crystal	symmetry	observed	theory	remark	net magnetic moment [μB per atom]
Fe2CoGa	F-43m	Fe2CoGa (L2_1, Fm-3m): saturation moment per atom 1.27 μB	r2SCAN meta-GGA	-	1.61
PrFe4P12	Im-3	-	AM05	4f moments left out	0.00
pyrite-type rhodium diselenide	-	-	LAK	-	0.00
C15 NbCr2	Fd-3m	-	BLYP	-	0.00
CdCl2-type manganese dichloride	-	-	DFT-LDA	in its own antiferromagnetic order	0.00
Mo₅Ge₃	P6₃/mcm, #193	-	vdW-DF3-opt2	-	0.00
cubic Laves phase YFe₂	-	saturation moment per atom 1 μB (10 K, saturation magnetisation)	rev-vdW-DF2	-	0.98
C15 LuFe2	Fd-3m	saturation moment per atom 0.99 μB (C15)	MS2	-	1.04
Eu₂ZnGe₂OS₆	P4̄2₁m, #113	-	r2SCAN meta-GGA	-	1.17
tetragonal europium(III) vanadate	I4₁/amd, #141	-	r2SCAN+D4	-	1.00
GdRh2Si2	I4/mmm	-	AM05	in its own antiferromagnetic order	0.00
LuCo₃	R3̄m, #166	-	LAK	-	1.19
TbIG (TbIG)	-	saturation moment per atom 0.91 μB (garnet)	PBE0	4f moments left out	0.25
A15 triniobium aluminide	-	-	PBE0	-	0.00
nickel(II) niobate (NiNb₂O₆)	Pbcn, #60	-	r2SCANh	-	0.22
MnNi	P4/mmm, #123	-	r2SCAN+D4	-	2.40